Calculated properties

* InAl2P2Sb (Cm): TPSSh calculated band gap 1.65 eV
* CeCoSi2 (Cmcm): MS1 calculated band gap 0.00 eV
* Ta2MoIr (P4/mmm), on the lattice of Ta2MoCo: hybrid DFT (HSE06) calculated band gap 0.00 eV
* TiSi3C4 (P3m1), +1.6% uniaxial strain along [1-100]: GAM calculated band gap 1.13 eV
* TaVIn (Imma): N12 calculated band gap 0.00 eV
* Mo3SiGe5 (C2): DFT-PBEsol calculated band gap 0.00 eV
* MnO2 (Pnnm), at 4.5 GPa: DFT (LDA) calculated band gap 0.00 eV; vs measured: MnO2 (β) at ambient pressure: band gap 0.26 eV (thermal gap from intrinsic conduction, intrinsic conductivity vs temperature)
* NaLiBe2As2 (P-3m1): B3PW91 calculated band gap 2.52 eV
* moganite (SiO2) (C2/c), +3% biaxial strain in the (100) plane, other dimensions held: hybrid DFT (HSE06) calculated band gap 7.41 eV; vs measured: SiO2 (P3221): optical gap 8.5 eV (the onset of absorption, not the exciton's peak, at 80 K, by optical absorption, on a single crystal)
* FeCuC5N6O (I4mm), -1.2% biaxial strain in the (001) plane: DSH calculated band gap 6.51 eV
* Zr2RuGe (P2_1/m): hybrid DFT (HSE06) calculated band gap 0.00 eV
* ordered Cd0.5Hg0.5Se0.25Te0.75 (R3m): hybrid DFT (HSE06) calculated band gap 0.31 eV